DFT results

Nb2PtNi [P4/mmm, #123] by hybrid DFT (HSE06) → atomic volume 15 Å³/atom
Hf2Ir2BiSb [P-4m2] by r2SCANh → atomic volume 21 Å³/atom
AlGaNP [P1, #1], +2.25% [100] uniaxial strain by PET-MAD-S 1.6 (machine-learned potential) → atomic volume 15 Å³/atom
Fr6H2BrCl3 [Cm, #8], +1.5% (100) biaxial strain by PET-MAD-S 1.6 (machine-learned potential) → atomic volume 41 Å³/atom
CaPbF4 [P4/mmm, #123] by PET-MAD-S 1.6 (machine-learned potential) → atomic volume 15 Å³/atom
thortveitite (Sc2Si2O7) [C2/m, #12], -0.5% [001] uniaxial strain by MACE-MPA-0+D3(BJ) (machine-learned potential) → atomic volume 12 Å³/atom; vs measured: unstrained Sc2Si2O7 (C2/m): volume 11.47 Å³/atom (diffraction)
AuAg3 [I4/mmm, #139], -3% (001) biaxial strain by hybrid DFT (HSE06) → atomic volume 17 Å³/atom
GaAl3AsP3 [P3m1] by SCAN+rVV10 → atomic volume 21 Å³/atom